DFT results

MgRuAgIn (#111) was studied in DFT (PBEsol), where its electronic DOS in a window of about ±0.4 eV centered on the Fermi energy equals 0.442 states/eV per atom.

Within PET-OMat-S (machine-learned potential), Mn5Al (#65) is found to have a minimum optical phonon frequency ω_min at the Γ point (imaginary modes negative) of 170.3 cm-1.

Within DFT (PBEsol), TmCuGe (#186) (-1.2% [11-20] uniaxial strain) is found to have a mean lateral strain ε_lat of 0.517 %.

Ta2W3N5 (#38) (under 10 GPa pressure) was studied in r2SCAN meta-GGA, where its cell length a equals 2.868 Å, its unit cell dimension b equals 2.864 Å, its c equals 24.87 Å, its volumetric mass density equals 15.99 g/cc, its average nearest-neighbor distance ⟨d_NN⟩ equals 2.183 Å and its shortest W–X distance (X in the first shell) equals 2.169 Å.

Pb2Sn2STe3 (#123) was studied in PET-OMAD-S (machine-learned potential) (remark: without LO-TO splitting), where its maximum zone-center phonon frequency (no LO-TO splitting) equals 191 cm-1.

Al3PAs2 (#119) was studied in LAK, where its theoretical VBM–CBM gap equals 2.2 eV.

Within SevenNet-l3i5 (machine-learned potential), Ba3BiAs4 (#71) (+2.25% [001] uniaxial strain) is found to have a mean atomic volume of 34 Å^3/atom.

Ni3Au3Sn2 (#6) (biaxially strained by +1.6% in the (001) plane) was studied in DFT (PBEsol), where its mean atomic volume equals 15 Å^3/atom.

Within HSE06 hybrid DFT, strontium lanthanum gallate (SrLaGaO4) (#107) is found to have a theoretical VBM–CBM gap of 4.8 eV.

Within r2SCAN+rVV10, Nb3Ru (#63) ((001) plane strained biaxially by +3%, remaining dimensions unchanged) is found to have an electronic DOS in a window of about ±0.2 eV centered on the Fermi energy of 0.579 states/eV per atom.

Within PET-OMAD-S (machine-learned potential), IrPt (#166) is found to have a Debye temperature derived from elastic moduli of 351.4 K.

Within r2SCAN meta-GGA, MgAg2MoSe4 (#82) (remark: not the ground state) is found to have a ΔE_f of -0.5 eV atom⁻¹.

Within PET-OMat-S (machine-learned potential), Hf5Mo4 (#164) is found to have a mean atomic volume of 19 Å^3/atom.

Within r2SCAN+D3(BJ), Ti4GeSe10 (#164) is found to have an electronic DOS in a window of about ±0.4 eV centered on the Fermi energy of 0.267 states/eV per atom.

Within HSE06 hybrid DFT, cubic ScPb2TaO6 (#225) (under 12 GPa pressure) is found to have a cell length a of 7.968 Å, a volumetric mass density of 9.668 g/cc, an average nearest-neighbor distance ⟨d_NN⟩ of 2.132 Å, a shortest Ta–X distance (X in the first shell) of 1.951 Å, a longest Ta bond length in the first coordination shell of 1.951 Å and a volume strain ε_V of -5.881 %. Experimentally, ScPb2TaO6 (Fm-3m) at ambient pressure has a = 8.136 Å (powder X-ray diffraction).

Pt9AuSn2 (#123) (biaxially strained by +2% in the (001) plane) was studied in HSEsol, where its electronic DOS in a window of about ±0.4 eV centered on the Fermi energy equals 0.621 states/eV per atom and its mean biaxial stress (tension positive) equals 2.777 GPa.